Calculated properties

Bi4Ge3O12 (No. 220) / r²SCANh / bulk modulus: 58 GPa
Y3Ga5O12 (Ia-3d) / B3LYP / bulk modulus: 164 GPa; vs lab value: bulk modulus = 175 GPa (garnet, single crystal, from measured elastic constants, Brillouin scattering)
powellite (CaMoO4), at the r²SCAN equilibrium geometry / AFQMC, under hydrostatic pressure (remark: in a supercell of 12 atoms, carried to the infinite crystal by the RPA) / bulk modulus: 91 GPa; vs lab value: bulk modulus = 83 GPa
BaMnF4 (No. 36) / optB86b-vdW / bulk modulus: 55 GPa
BaB6 (No. 221) / PBE0 / bulk modulus: 153 GPa
orthorhombic EuMnO3 / DFT-LDA / bulk modulus: 187 GPa; vs lab value: bulk modulus = 170 GPa (orthorhombic perovskite, 300 K, synchrotron powder XRD in diamond anvil cell)
ZrGeO4 (No. 88) / GGA-PBEsol / bulk modulus: 223 GPa; vs lab value: bulk modulus = 238 GPa (high-pressure angle-dispersive powder X-ray diffraction)
AlB2-type MgB2 (No. 191) / BEEF-vdW / bulk modulus: 150 GPa; vs lab value: bulk modulus = 155 GPa (hexagonal MgB2 (AlB2 type), powder, 300 K, synchrotron x-ray diffraction in diamond anvil cell)
tetragonal zircon BiVO4 (No. 141) / PBE+U, Reuss's bound, as under hydrostatic pressure / bulk modulus: 103 GPa; vs lab value: BiVO4 (C2/c): bulk modulus = 150 GPa
rock-salt YSb (Fm-3m) / B3LYP / bulk modulus: 59 GPa; vs lab value: bulk modulus = 66 GPa (NaCl type)
wolframite InTaO4 / PBE0 / bulk modulus: 193 GPa; vs lab value: bulk modulus = 179 GPa (wolframite)
PbBi2S4 (No. 62) / BLYP (remark: it relaxed far from the starting structure) / bulk modulus: 20 GPa; vs lab value: bulk modulus = 43.9 GPa (galenobismutite, single crystal, single-crystal X-ray diffraction)
wolframite-type MgWO4 (No. 13) / HSEsol / bulk modulus: 154 GPa; vs lab value: bulk modulus = 144 GPa (single crystal, high-pressure single-crystal diffraction of Macavei and Schulz)
dolomite CaMg(CO3)2 (No. 148) / PBEsol, Reuss's bound, as under hydrostatic pressure / bulk modulus: 90 GPa; vs lab value: bulk modulus = 94.8 GPa (Voigt-Reuss-Hill average of ultrasonic constants)
rock-salt SrSe / PBEsol, Reuss's bound at 300 K, on the crystal relaxed again in that / bulk modulus: 43 GPa; vs lab value: bulk modulus = 43 GPa (NaCl type, mean cation polyhedral modulus, equals crystal's by symmetry)
chalcopyrite CdSiP2 / BLYP / bulk modulus: 64 GPa; vs lab value: bulk modulus = 97 GPa (chalcopyrite)